According to PET-OMAD-S (machine-learned potential), Zn3SSeTe [No. 44] has a lowest ω$_{opt}$(Γ) (< 0 if imaginary) of 52.87 cm-1.
At the PBE+D3(BJ) level, Ga5Al3Se8 [P3m1] (+1% biaxial strain in the (0001) plane) shows an electron effective mass of 0.48 m₀.
According to r2SCAN+D3(BJ), MgGeAs2 [Pna21] has a formation energy per atom of -0.35 eV/atom.
At the CHGNet 0.3.0 (machine-learned potential) level, Co6HfZr2Si6 [C2/m] (-1.6% biaxial strain in the (001) plane) shows a strain energy of 4.132 meV/atom and a mean in-plane stress σ$_{∥}$ (positive = tensile) of -3.181 GPa.
At the DFT (LDA) level, ordered Hf$_{0.5}$Zr$_{0.5}$Se$_{2}$ [Cmmm] (remark: doubtful: it includes the strain energy of another functional's geometry) shows a structural energy difference relative to the R-3m form of -105.1 meV/atom.
At the DFT-PBEsol level, LuIr$_{2}$Si$_{2}$ (lutetium iridium silicide) [I4/mmm] (on the lattice of LaIr2Si2) shows a N(E) within ~0.2 eV of E$_{F}$ of 0.322 states/eV per atom, a direction-averaged Drude plasma frequency of 4.237 eV, an ab-plane unscreened plasma frequency of 3.647 eV, a c-axis unscreened plasma energy of 5.220 eV, a ρ × λ (directional average) of 18.03 10⁻¹⁶ Ω m² and a ρ$_{0λ}$ within the basal plane of 22.38 10⁻¹⁶ Ω m².
At the DFT-PBE level, Ge3C [R3m] (remark: without LO-TO splitting) shows a maximum zone-center phonon frequency (no LO-TO splitting) of 609 cm-1.
At the MACE-MPA-0 (machine-learned potential) level, InAl2P3 [P3m1] (+2% uniaxial strain along [1-100]) shows a strain energy of 2.996 meV/atom and a stress along the uniaxial loading direction (positive for tension) of 2.143 GPa.
In experiments on CsCdF3 (Pm-3m), the shear modulus is 28.5 GPa (single crystal), the C11 is 107.8 GPa (elastic wave velocities), the C12 is 40.5 GPa (elastic wave velocities), the C44 is 25 GPa (elastic wave velocities) and the Poisson's ratio is 0.307 (perovskite (cubic), 298 K, Hill average from single-crystal constants, ultrasonic pulse). According to PET-MAD-S 1.6 (machine-learned potential), cubic perovskite CsCdF3 [Pm-3m] has a Hill shear modulus of 26.73 GPa, a Young's modulus (Voigt–Reuss–Hill average) of 70.14 GPa, a C11 of 106.6 GPa, a C12 of 39.90 GPa, a C44 of 23.05 GPa and a Poisson's ratio (Hill) of 0.312.
At the DFT-r2SCAN level, In2AlAs3 [I-4m2] (-1.2% biaxial strain in the (110) plane) (remark: without LO-TO splitting) shows a maximum zone-center phonon frequency (no LO-TO splitting) of 351 cm-1.
According to DFT (LDA), ordered SnS$_{0.75}$Se$_{1.25}$ [Cm] (Cm order with 50% unlike pairs) (remark: doubtful: it includes the strain energy of another functional's geometry) has an energy measured from that of the Cm ordering with an unlike-pair fraction of 46% of 0.844 meV/atom.
At the LAK level, ordered Mg$_{0.5}$Zn$_{0.5}$Cu$_{3}$ [P4/mmm] shows a N(E) within ~0.2 eV of E$_{F}$ of 0.275 states/eV per atom.
According to DFT-PBEsol, Fe$_{2}$Ni$_{2}$O (iron nickel oxide) [Cmmm] has a N(E) within ~0.2 eV of E$_{F}$ of 0.699 states/eV per atom, a spin polarisation of the electronic states near the Fermi level of -52.41 % and a largest on-site spin moment of 2.896 μB.
According to DFT (LDA), ordered ZrS$_{1.5}$Se$_{0.5}$ [P3m1] has a volume per atom of 21.6 Å^3/atom.
According to GW (G₀W₀@PBE), Ruddlesden-Popper distrontium titanate has a theoretical minimum vertical band gap of 4.014 eV.
According to PET-OMat-S (machine-learned potential), ZrGeSi$_{4}$N$_{8}$ [I-4] has a volume per atom of 11.0 Å^3/atom.
Experimentally, ZnO (F-43m) has a band gap of 3.27 eV (zinc blende). At the DFT (LDA) level, zinc monoxide (ZnO) [F-43m] shows a theoretical minimum vertical band gap of 0.638 eV.
According to rev-vdW-DF2, PtPdSe$_{4}$ (platinum palladium selenide) [P2$_{1}$/c] (+2% uniaxial strain along [010]) has a volume per atom of 22.6 Å^3/atom.
According to TPSS, HfWO$_{5}$ (hafnium tungsten oxide) [Pmn2$_{1}$] (at 4 GPa) has an electron effective mass of 0.68 m₀.
According to DFT-PBEsol, DyTaO4 [P2/c] (-1% uniaxial strain along [010]) (remark: not the ground state) has a maximum first-shell bond length around tantalum of 2.186 Å and a ⟨ε$_{⊥}$⟩ of 0.231 %.
According to PBE+D3(BJ), ordered W$_{0.5}$Mo$_{0.5}$SSe [Cm] (+0.75% biaxial strain in the (100) plane) has a hole conductivity effective mass (directional harmonic mean) of 0.725 m₀, a strain energy of 1.524 meV/atom and a mean in-plane stress σ$_{∥}$ (positive = tensile) of 1.854 GPa.
At the DFT-PBEsol level, rhombohedral tetraaluminium tricarbide [R-3m] (+3% biaxial strain in the (0001) plane) shows a strain energy of 25.74 meV/atom and a mean in-plane stress σ$_{∥}$ (positive = tensile) of 11.28 GPa.
In experiments on KNiF3 (Pm-3m), the band gap is 6.2 eV (cubic perovskite, approximate value). At the PBEsol+U level, cubic perovskite potassium trifluoronickelate [Pm-3m] (remark: not the ground state) shows a theoretical energy band gap of 3.35 eV.
According to HSE06@PBE, ordered Mg$_{0.5}$Cd$_{0.5}$Te [P3m1] (+1.5% shear strain between [1-100] and [0001]) has a theoretical energy band gap of 1.94 eV.
According to DFT-PBEsol, RuB2 [Pmmn] (+0.8% biaxial strain in the (001) plane) has a N(E) within ~0.2 eV of E$_{F}$ of 0.217 states/eV per atom, a strain energy of 2.207 meV/atom and a mean in-plane stress σ$_{∥}$ (positive = tensile) of 5.004 GPa.
According to DFT-PBE, ordered Cd$_{0.5}$Zn$_{0.5}$O [R3m] (+1% biaxial strain in the (11-20) plane, other dimensions held) has a lowest ω$_{opt}$(Γ) (< 0 if imaginary) of 63.62 cm-1.
In the lab, Y2O3 (Ia-3) shows a band gap of 5.6 eV (approximate value). At the DFT-HSE06 level, yttrium sesquioxide (Y$_{2}$O$_{3}$) [R-3c] shows a theoretical energy band gap of 6.08 eV.
According to DFT-PBEsol, InGa$_{5}$As$_{6}$ (indium gallium arsenide) [R3] has a volume per atom of 23.5 Å^3/atom.
According to DFT (LDA), scandium(III) nitride (ScN) [P6$_{3}$/mmc] (+1.5% biaxial strain in the (0001) plane) has an ε$_{zz}$ (z normal to the (0001) plane) of -0.659 %.
According to DFT-r2SCAN, AgIn intermetallic [P4/mmm] (started as P4/mmm) has a N(E) within ~0.2 eV of E$_{F}$ of 0.319 states/eV per atom and an average v$_{F}$ of 12.88 10⁵ m/s.
According to AM05, TaNbO5 [Immm] (at 3 GPa) has a volume per atom of 13.6 Å^3/atom.
At the DFT (LDA) level, manganese tetraboride (MnB$_{4}$) [Immm] (spins alternating (110) planes) shows a N(E) within ~0.4 eV of E$_{F}$ of 0.295 states/eV per atom, a largest on-site spin moment of 0.000 μB and an energy referenced to the solution from a ferromagnetic initial guess of 17.00 meV per Mn atom.